Computed values

1. tetragonal CuBiOTe [No. 129]: r2SCAN (remark: doubtful: so small a gap may close between the k-points) computed VBM–CBM gap 0.06 eV [expt.: band gap = 0.4 eV (optical measurement)]
2. Ga2TeSe [P63mc], sheet, 1 layer: r²SCAN+D3(BJ) computed VBM–CBM gap 1.70 eV [expt.: GaTe0.5Se0.5 (alloy, monoclinic, C2/m): band gap = 1.8 eV (nanostructure, photoluminescence)]
3. BaSnS2 [P21/c]: GLLB-SC computed VBM–CBM gap 2.99 eV [expt.: band gap = 2.4 eV (monoclinic)]
4. monoclinic Sb2SeTe2(0 1 0) surface [No. 8], film thickness 6.3 Å: RPBE+D3 computed VBM–CBM gap 0.00 eV [expt.: bulk Sb2SeTe2 (alloy, R-3m): band gap = 0.42 eV (98 K, FTIR)]